Rb2LiAlF6 (space group P63mc, #186) / r2SCAN+rVV10 / mean atomic volume: 13.2 Å³ per atom
KRh2GeP (space group Pnma, #62) / r2SCAN+rVV10 / calculated density: 5.65 g cm⁻³ / formation energy ΔEcp relative to the most competing phases: -15 meV/atom / energy of cohesion: 4.72 eV per atom / density of states at the Fermi level: 0.23 per eV per atom
KFeTi2O6 (space group Immm, #71) / r2SCAN / formation energy: -2.74 eV per atom
CaPt6B4 (space group P-3m1, #164) / r2SCAN / magnetic moment: 0.00 μ_B/atom
ScCoIn2 (space group Cmcm, #63), no spin / r2SCAN / formation energy: -0.23 eV per atom
Cs4Ni2O5 (space group C2/m, #12) / r2SCAN / calculated density: 4.55 g cm⁻³ / energy of cohesion: 3.66 eV per atom
B3 magnesium selenide / PBEsol / magnetic moment: 0.00 μ_B/atom
TlSe-type thallium indium sulfide / an optimally tuned hybrid (PBE-based, with a spin-orbit correction) / computed smallest vertical gap minus fundamental gap at the optimally tuned hybrid level: 0.00 eV
CeFeSi-type TbTiGe / PBE / calculated density: 7.26 g cm⁻³ / formation energy ΔEcp relative to the most competing phases: -17 meV/atom / density of states at the Fermi level: 0.73 per eV per atom
potassium trichloronickelate(II) (space group I4/mcm, #140) / r2SCAN+U+rVV10 / mean atomic volume: 21.9 Å³ per atom; vs experiment: KNiCl3 (P63cm): volume = 23.80 Å³/atom (diffraction)
B2 ScCd / r2SCAN / B0: 74 GPa
Sr2Fe2OSe2F2 (space group I4/mmm, #139) / HSE06 / computed Eg: 2.81 eV
YCo3Zn2 (space group P6/mmm, #191), double counting: fixed, kelvin: 600 / PBEsol+DMFT at 600 K with a fixed double counting, paramagnetic / paramagnetic DMFT band gap: 0.0 eV / mass enhancement m*/m from DFT+DMFT: 2.2 / Sommerfeld parameter γ per f.u. in dynamical mean-field theory (DMFT): 74.5 mJ/(mol K²) / maximum persistent local magnetic moment along one axis in the paramagnetic state (DMFT): 0.7 μB / largest equal-time local moment along one axis in DMFT: 1.52 μB
NaF2(BF4) (space group P-1, #2) / r2SCAN / B0: 23 GPa
Li5PrO4 (space group I-4) / r2SCAN / formation energy: -2.28 eV per atom
Cs2MnS4 (space group Iba2, #45) / r2SCAN / mean atomic volume: 31.1 Å³ per atom